We ran r²SCAN on AsCo2MgP in Fmm2, #42 (Fmm2-type ordering) and found that its density of states within about 0.4 eV of the Fermi level is 0.386 states/eV per atom, its spin polarisation near the Fermi level is 18.04 % and its largest spin moment on one atom is 0.671 μB. We ran PBEsol+SOC on Al2FeIr2MnSc2 in P-4m2, #115 and found that its density of states within about 0.2 eV of the Fermi level is 0.637 states/eV per atom, its largest spin moment on one atom is 2.921 μB and its largest orbital moment on one atom, in size is 0.086 μB. When LiBi intermetallic in R-3m, #166 is calculated with TPSS (remark: doubtful), the energy relative to the P4/mmm structure is 28.07 meV/atom. When STe2Zn3 in C222, #21 is calculated with GGA-PBEsol, the hole mass (harmonic mean over directions) is 0.331 m_e, the shear modulus (Hill average) is 31.32 GPa, the Young's modulus (Hill average) is 80.76 GPa, the Poisson's ratio (Hill average) is 0.289 and the longitudinal speed of sound in a polycrystal is 4.209 km/s. We ran r²SCAN on Br5PSr4 in C2/m, #12 and found that its hole mass (harmonic mean over directions) is 0.968 m_e, its shear modulus (Hill average) is 11.29 GPa, its Young's modulus (Hill average) is 28.25 GPa, its Poisson's ratio (Hill average) is 0.251 and its longitudinal speed of sound in a polycrystal is 3.066 km/s. When Hg6S4SeTe in P3m1, #156 (uniaxial [11-20] strain of -2%) is calculated with PET-OMat-S (machine-learned potential), the energy relative to the unstrained cell is 1.395 meV/atom and the uniaxial stress, positive in tension is -0.753 GPa. When cadmium diarsenide (CdAs2) in I4122, #98 (-1.6% isotropic strain within the (100) plane) is calculated with HSE, the theoretical smallest direct gap is 1.581 eV, the energy relative to the unstrained cell is 2.683 meV/atom and the mean in-plane stress, positive in tension is -0.955 GPa. When Ni3AgSb2Bi in Cm is calculated with BLYP, the theoretical band gap is 0.00 eV. We ran r²SCAN on GaInMgO6Zn2 in Pm, #6 (+1% isotropic strain within the (001) plane) and found that its theoretical smallest direct gap is 1.344 eV. When the barium gold indium silicide Ba2Au4InSi3 in P-4m2, #115 is calculated with LDA, the density of states within about 0.2 eV of the Fermi level is 0.456 states/eV per atom. When C2CuK2O6 in Fdd2, #43 (at 3 GPa) is calculated with r²SCAN, the net moment is 0.09 μB per atom. We ran GGA-PBEsol on VFe6Ir intermetallic in P4/mmm, #123 (remark: doubtful) and found that its lattice constant a is 4.024 Å, its lattice constant c is 5.759 Å, its density is 10.30 g/cm³ and its mean distance to the nearest neighbour is 2.461 Å. When the bismuth oxide Bi2O5 in C2/c, #15 is calculated with r²SCAN, the density is 8.722 g/cm³, the mean distance to the nearest neighbour is 2.082 Å, the lattice constant a is 13.50 Å, the lattice constant b is 5.038 Å, the lattice constant c is 5.764 Å and the β of the conventional cell is 104.6 °. We ran MACE-MPA-0 (machine-learned potential) on ordered Cs0.5Rb0.5LaO2 in P-6m2, #187 and found that its volume is 20.9 Å³ per atom. We ran MS-B86bl on 2H-NbSe2 in P63/mmc and found that its density of states within about 0.2 eV of the Fermi level is 0.911 states/eV per atom. We ran DSH on ordered Sn0.5Si0.25Ge0.25O2 in I-4m2, #119 and found that its theoretical band gap is 4.67 eV. When IrCuZnGa in I-4m2 is calculated with GGA-PBEsol, the energy of formation is -0.24 eV per atom. When TaP in I41md (-1.5% biaxial strain in the (100) plane) is calculated with SCAN, the energy relative to the unstrained cell is 8.028 meV/atom and the mean in-plane stress, positive in tension is -5.590 GPa. We ran r²SCAN on Cs4Pb4I3Cl9 in Pm and found that its hole mass (harmonic mean over directions) is 1.768 m_e. We ran r2SCAN+SOC on the scandium titanium nitride ScTi2N3 in P-3m1, #164 and found that its density of states within about 0.2 eV of the Fermi level is 0.320 states/eV per atom. When the lithium bismuth oxide Li5BiO5 in C2/m, #12 is calculated with r²SCAN, the volume is 10.5 Å³ per atom. In the lab, Li5BiO5 (Cm) shows a volume of 10.52 Å³/atom (diffraction). When the hafnium tantalum tungsten germanide HfTaW2Ge2 in P4mm, #99 is calculated with LDA, the energy of formation is -0.21 eV per atom. When the strontium iron chromium selenide Sr2FeCrSe6 in Fm-3m, #225 (at 4 GPa) is calculated with GGA-PBEsol, the lattice constant a is 9.524 Å, the density is 5.820 g/cm³, the mean distance to the nearest neighbour is 2.569 Å, the shortest distance from Cr to its first shell of neighbours is 2.397 Å, the longest distance from Cr to its first shell of neighbours is 2.397 Å and the change in volume is -5.622 %. When C4H10Br2AuN10 in P-1 is calculated with HSE06+D3(BJ), the density of states within about 0.4 eV of the Fermi level is 0.104 states/eV per atom. When AsAuS4 in C2/c, #15 is calculated with GGA-PBEsol, the volume is 23.5 Å³ per atom. We ran r²SCAN on Pt4CuZn3 intermetallic in I4/mmm, #139 (-3% isotropic strain within the (110) plane) and found that its density of states within about 0.2 eV of the Fermi level is 0.255 states/eV per atom, its energy relative to the unstrained cell is 25.50 meV/atom and its mean in-plane stress, positive in tension is -9.597 GPa. We ran MN12-SX on ScRuZn5 intermetallic in P4/mmm, #123 and found that its theoretical band gap is 0.00 eV. When MnAg6Pt2 intermetallic in Immm, #71 (ferromagnetic (110) sheets with alternating magnetization) is calculated with GGA-PBEsol, the net moment is 0.00 μB per atom. When monoclinic Ba2BiO6Ta (uniaxial [001] strain of +1.5%) is calculated with HSE, the theoretical smallest direct gap is 3.470 eV, the median energy of the optical transitions is 8.499 eV, the energy relative to the unstrained cell is 1.757 meV/atom and the uniaxial stress, positive in tension is 2.598 GPa. Experimentally, Ba2BiO6Ta (R-3) has a band gap of 3.2 eV (film, 40 nm, optical absorption). When As2Bi3SbY6 in C2/m, #12 (at 2 GPa) is calculated with r²SCAN, the longest distance from Sb to its first shell of neighbours is 3.062 Å and the change in volume is -2.881 %. When the hafnium tantalum oxide HfTaO4 in P4/nmm, #129 is calculated with LAK (remark: doubtful: it includes the strain energy of another functional's geometry), the energy of formation is -3.19 eV per atom. We ran r²SCAN on Fe9Al2Ga intermetallic in C2/m, #12 (Immm-type ordering) and found that its net moment is 1.77 μB per atom.